DFT results

MACE-MPA-0 (machine-learned potential) run on monoclinic Sr2RuSnO6 in C2/m finished: compression modulus = 141 GPa
r²SCAN run on tetragonal ordered In0.5Sc0.5N in P-4m2, (001) in-plane biaxial strain of +1% finished: calculated band-gap energy = 1.68 eV
rev-vdW-DF2 run on trigonal S in P3221 finished: volume = 23.4 Å^3/atom [experimental value: S (Fddd): volume 25.52 Å³/atom (diffraction)]
DFT-LDA run on trigonal NbSi7C4Ge4 in P3m1 (remark: doubtful: it includes the strain energy of another functional's geometry) finished: heat of formation = 0.17 eV/atom